Computed values

crystal & space group & case & expt. & method & remark & result \\
\hline
delta-potassium hexafluoroaluminate & - & starting from the Immm structure & - & MS2 & doubtful: it includes the strain energy of another functional's geometry & energy relative to the Fm-3m structure -0.03 meV/atom \\
SnO & I4/m & - & - & rev-vdW-DF2 & - & hole mass (harmonic mean over directions) 1.009 m_e \\
Sc4Se3Te3 & R-3m & +1.5% biaxial strain in (0001), no Poisson relaxation & - & rev-vdW-DF2 & - & hole mass (harmonic mean over directions) 0.294 m_e; energy relative to the unstrained cell 3.652 meV/atom; mean in-plane stress, positive in tension 1.508 GPa \\
Re2SiGe & P21 & - & - & DFT-PBEsol & - & energy of formation -0.13 eV per atom \\
Mg3La3IrPd2 & P-62m & - & - & DFT-PBEsol & - & energy of formation -0.58 eV per atom \\
C5H5NO3S & P21/c & at 6 GPa & - & r²SCAN+D3(BJ) & - & lowest optical phonon at the zone centre (negative if imaginary) 38.63 cm⁻¹ \\
RuB & Immm & - & RuB (P-6m2): bulk modulus 261 GPa (powder) & DFT (r2SCAN) & - & bulk modulus 306 GPa \\
Sr4Hg3Ga & Pmm2 & - & - & HISS & - & density of states within about 0.2 eV of the Fermi level 0.640 states/eV per atom \\